First-principles data

Bi2FeAlO6 in R3
functional: DFT-PBEsol
elastic constant C44: 49.33 GPa
largest spin moment on one atom: 3.950 μB
Poisson's ratio (Hill average): 0.309
longitudinal speed of sound in a polycrystal: 4.867 km/s
transverse speed of sound in a polycrystal: 2.560 km/s
elastic Debye temperature: 375.2 K

rhombohedral FeBi2LuO6 in R3
functional: PET-OMat-S (machine-learned potential)
elastic constant C44: 41.61 GPa
Poisson's ratio (Hill average): 0.307
longitudinal speed of sound in a polycrystal: 4.173 km/s
transverse speed of sound in a polycrystal: 2.200 km/s
elastic Debye temperature: 303.3 K

tetragonal titanium orthosilicate in I-4
functional: MACE-MPA-0+D3(BJ) (machine-learned potential)
elastic constant C44: 3.75 GPa
Poisson's ratio (Hill average): 0.207
longitudinal speed of sound in a polycrystal: 3.638 km/s
transverse speed of sound in a polycrystal: 2.212 km/s
elastic Debye temperature: 278.6 K

Mg2ZrGeO6 in R3
functional: rigid-ion Morse (force field)
elastic constant C44: 57.35 GPa
Poisson's ratio (Hill average): 0.297
longitudinal speed of sound in a polycrystal: 7.506 km/s
transverse speed of sound in a polycrystal: 4.036 km/s
elastic Debye temperature: 605.5 K

wurtzite gallium arsenide in P6_3mc
functional: PET-OMAD-S (machine-learned potential)
elastic constant C44: 30.45 GPa
Poisson's ratio (Hill average): 0.262
Vickers hardness (empirical estimate): 5.545 GPa
longitudinal speed of sound in a polycrystal: 4.643 km/s
transverse speed of sound in a polycrystal: 2.636 km/s
elastic Debye temperature: 308.0 K
experiment: GaAs (F-43m): Poisson's ratio 0.24, Knoop hardness 7.5 GPa, longitudinal speed of sound 5.24 km/s, transverse speed of sound 3.35 km/s (single crystal, 300 K, piezoelectrically active shear mode); GaAs (zinc blende, F-43m): Debye temperature 348 K (from elastic constants)

tetragonal AlTiNd2O6 in P4/mmm
functional: MACE-MPA-0 (machine-learned potential)
remark: not the ground state
elastic constant C44: 90.33 GPa
Poisson's ratio (Hill average): 0.285
longitudinal speed of sound in a polycrystal: 6.881 km/s
transverse speed of sound in a polycrystal: 3.771 km/s
elastic Debye temperature: 553.9 K

trigonal Al2GaSbAs2 in P3m1
functional: DFT-PBE
elastic constant C44: 30.61 GPa
Poisson's ratio (Hill average): 0.252
Vickers hardness (empirical estimate): 5.082 GPa
longitudinal speed of sound in a polycrystal: 4.894 km/s
transverse speed of sound in a polycrystal: 2.818 km/s
elastic Debye temperature: 315.2 K

hexagonal NaK5Te3 in P-62m
functional: SevenNet-0 (machine-learned potential)
elastic constant C44: 4.55 GPa